DFT results

Calculations on the (010) surface plane of In$_{3}$PAsSb [Cm] (film 6.5 angstroms in thickness) with r²SCAN yield a CBM depth below vacuum of 4.4 eV. Calculations on zinc tin nitride [Pca2$_{1}$] with PET-MAD-S 1.6 (machine-learned potential) yield a formation energy of -0.1 eV atom⁻¹. Calculations on Sb$_{2}$SeTe$_{2}$ [Cm] with PET-MAD-S 1.6+D3(BJ) (machine-learned potential) yield a formation energy of -0.2 eV atom⁻¹. With MS2, we obtain for the (110) surface plane of cubic gallium phosphide (film 7.7 angstroms in thickness) a VBM depth below vacuum of 5.6 eV. When the (110) surface of GaP (F-43m) is measured, the ionisation energy is 6.01 eV ((110) face). With SevenNet-0 (machine-learned potential), we obtain for MgZnHfSnO$_{6}$ [R3] a second-order elastic constant C$_{44}$ of 72.96 GPa, a highest Gamma-point phonon wavenumber of the calculated cell of 689.4 cm-1, an alloy formation enthalpy from the R3 parent compounds Zn$_{2}$HfSnO$_{6}$ and Mg$_{2}$HfSnO$_{6}$ of -1.387 meV atom⁻¹, a ν$_{H}$ of 0.302, a polycrystalline longitudinal sound velocity of 6.148 km/s and an aggregate shear-wave velocity V$_{S}$ of 3.275 km/s. With PET-OMat-S (machine-learned potential), we obtain for Si$_{3}$Ge$_{3}$N$_{8}$ [Pm] a V/N of 12 A^3/atom. With GGA-PBE, we obtain for $\mathrm{Cu_{Ge}}$ in WMoGeSi$_{3}$ [Amm2] (1/6 substitution) an electronic density of states near the Fermi level (within about 0.4 eV) of 0.259 states/eV per atom. Calculations on $\mathrm{W_{Zr}}$ in ZrTiH$_{4}$ [C2/m] (1/4 substitution) with MS2 yield an electronic density of states near the Fermi level (within about 0.4 eV) of 0.431 states/eV per atom. With BLYP, we obtain for Mo$_{4}$CoPtNi$_{2}$ [P4/mmm] a magnetic moment of 0.2 μB/atom. With GGA-PBEsol, we obtain for the (101) surface plane of rutile germanium dioxide [P4$_{2}$/mnm] (film 4.8 angstroms in thickness) a calculated VBM–CBM gap of 3.5 eV. As measured, bulk GeO2 (rutile, P42/mnm) has a band gap of 4.68 eV. With r²SCAN, we obtain for hcp Li [P63/mmc] an electronic density of states near the Fermi level (within about 0.2 eV) of 0.453 states/eV per atom and a mean carrier speed at the Fermi energy of 8.702 10⁵ m/s. Calculations on the (110) surface of MnFeNi [I4mm] (5.2 Å film) with GGA-PBE (remark: not the ground state) yield a work function φ of 4.4 eV. Calculations on Pb2Si3C5 [C2] with GGA-PBE yield a length of lattice vector a of 10.46 Å, a b-axis length of 4.750 Å and a unit-cell edge length c of 7.418 Å. Calculations on the (010) surface of beta-FeB [Pnma] (4.4 Å film) with GGA-PBE yield a work function φ of 4.9 eV. Measurements on FeB (Pnma) find a work function of 3.6 eV. With r²SCAN, we obtain for anatase titanium dioxide [I4$_{1}$/amd] a second-order elastic constant C$_{44}$ of 50.44 GPa, a ν$_{H}$ of 0.359, a polycrystalline longitudinal sound velocity of 8.527 km/s, an aggregate shear-wave velocity V$_{S}$ of 3.998 km/s and a Debye characteristic temperature from elastic data of 595.4 K. In experiments on TiO2 (rutile, P42/mnm), the Poisson's ratio is 0.27 (isotropic average), the longitudinal speed of sound is 9.15 km/s (polycrystal), the transverse speed of sound is 5.076 km/s (single crystal, 298 K, Hill average from single-crystal constants, Brillouin scattering) and the Debye temperature is 760 K. With PBE+D3(BJ), we obtain for a 2D slab of CuSnO$_{2}$ [P4mm] (3-layer stack) (remark: doubtful: the k-mesh, or the interpolation on it, may be too coarse) a work function φ of 5.2 eV. With LDA, we obtain for $\mathrm{As_{P}}^{0}$ in In$_{4}$PAs$_{3}$ [I$\bar{4}$2m] (32-atom simulation cell) a calculated ε(lowest unoccupied) − ε(highest occupied) of 0.000 eV. Calculations on the (11$\bar{2}$0) surface plane of L11 CuNi (film 7.4 angstroms in thickness) with GGA-PBE (remark: doubtful: it includes the strain energy of another functional's geometry) yield a specific surface energy of 2.0 J m-2. With HSEsol, we obtain for Sr$_{3}$HfTi$_{2}$O$_{9}$ [P$\bar{3}$m1] a calculated VBM–CBM gap of 3.6 eV. With MACE-MPA-0 (machine-learned potential), we obtain for MgZnSi$_{2}$N$_{4}$ [Pc] an alloy formation enthalpy from the Pna21 parent compounds ZnSiN$_{2}$ and MgSiN$_{2}$ of -9.622 meV atom⁻¹. Calculations on KTlAg$_{6}$Se$_{4}$ [Cm] with GGA-PBE yield an electron effective mass m* of 0.24 m_0. Calculations on GaAl$_{3}$B$_{2}$N$_{6}$ [Cm] with GGA-PBE yield an ε$_{s}$ of 14. Calculations on the (100) surface plane of TiNbO$_{4}$ [I$\bar{4}$m2] (film 7.8 angstroms in thickness) with GGA-PBEsol yield a specific surface energy of 0.7 J m-2. With GGA-PBEsol, we obtain for $\mathrm{B_{i}}^{0}$ in MgScB$_{4}$ [Pmmm] (24-atom simulation cell) a largest host-atom relaxation distance of 0.742 Å. With GGA-PBEsol, we obtain for the (001) surface of Mo [Im-3m] (9.4 Å film) a work function φ of 4.0 eV. When it is measured, the work function is 4.53 eV (bcc, single crystal, (001) face). Calculations on the (11$\bar{2}$0) surface plane of magnesium germanium nitride [P3m1] (film 9.6 angstroms in thickness) with MS2 yield a VBM depth below vacuum of 4.9 eV. Calculations on $\mathrm{Cl_{N}}$ (next to 6 Mo) in WMo$_{3}$N$_{4}$ [P$\bar{6}$m2] (1/16 substitution) with LDA yield a ΔE$_{sub}$ of 4.7 eV. Calculations on $\mathrm{V_{Al}}^{0}$ in Fe$_{2}$AlB$_{2}$ MAB phase (25-atom simulation cell) with GGA-PBE yield an electronic density of states near the Fermi level (within about 0.4 eV) of 0.474 states/eV per atom, a spin polarisation near the Fermi level of 14.89 %, a total spin magnetic moment of the cell of 11.89 μB and a largest local spin magnetic moment μ$_{spin}$ of 1.284 μB. With WC, we obtain for the (100) surface of LiCu3 [I4/mmm] (9.1 Å film) (remark: doubtful) an electronic density of states near the Fermi level (within about 0.2 eV) of 0.276 states/eV per atom. Calculations on $\mathrm{Ag_{Cu}}$ (8-fold site) in Cu$_{2}$SeTe [Pmm2] (1/16 substitution) with PBE+D3(BJ) yield a ΔE$_{sub}$ of 0.3 eV. With HSE06, we obtain for Mg4SiGe [R-3m] a calculated VBM–CBM gap of 0.5 eV. With r²SCAN, we obtain for N substituting for O (site 3 of 3) in Ba3Ti2O7 [Fmm2] (1 in 14) a calculated ε(lowest unoccupied) − ε(highest occupied) of 0.000 eV.